formula	space group	system	experiment	functional	volume [Å³/atom]
Ti3Zr4VSi8	Pm	-	-	MACE-MPA-0 (machine-learned potential)	16
cinnabar (mercury(II) sulfide)	-	-2% isotropic strain within the (0001) plane	unstrained HgS (P3221): volume = 23.55 Å³/atom (diffraction)	DFT (LDA)	21
Si5GeN8	Pm	-	-	DFT-PBE	11
PbScY	I4/mmm	-	-	DFT (LDA)	25
TaNb4N5	Cm	-2% uniaxial strain along [001]	-	DFT (r2SCAN)	11
TiVCSn	P3m1	-	-	PET-OMat-S (machine-learned potential)	17
LuNbO4 (lutetium orthoniobate)	P-4m2	-	-	DFT-PBE	12
HgCdSTe	R3m	-	-	DFT-PBE	32
AlB5N3P3	Amm2	-	-	r2SCAN+D3(BJ)	13
Ta2Na2P3Cl3	Amm2	-	-	DFT-PBEsol	20
CdMg3O4	Pm-3m	+2% isotropic strain within the (001) plane	-	DFT-PBEsol	11
In2GeSiO7	Cm	-0.75% isotropic strain within the (100) plane	-	DFT (r2SCAN)	12
NbFeSe4	P2/m	external pressure of 3 GPa	-	rev-vdW-DF2	19
Al3NPAs	P3m1	-1% isotropic strain within the (0001) plane	-	DFT (r2SCAN)	17
CdB2HfO6	R-3	+1.6% isotropic strain within the (0001) plane	-	MACE-MPA-0 (machine-learned potential)	11
Al4Ni3	R-3m	-	-	PET-MAD-S 1.6 (machine-learned potential)	13
Ga2TeS	Fmmm	at 4 GPa	-	PET-OMAD-S (machine-learned potential)	21
AgNbO3 (silver metaniobate)	Cmcm	-	AgNbO3 (Pbcm): volume = 12.15 Å³/atom (292 K, diffraction)	MACE-MPA-0 (machine-learned potential)	13
Sr2TiZrO6	P4/mmm	-	-	DFT-PBE	13
Si4GeSn3	P2	-2% isotropic strain within the (001) plane	-	DFT-PBE	26
Al4PSb2As	Pm	-	-	DFT-PBEsol	25
cubic gallium monophosphide	-	-	volume = 20.24 Å³/atom (diffraction)	PBE+D3(BJ)	20
Pb3S2Te	I4/mmm	-	-	MACE-MPA-0 (machine-learned potential)	30
AlTl3	P-6m2	external pressure of 1 GPa	-	PET-MAD-S 1.6 (machine-learned potential)	26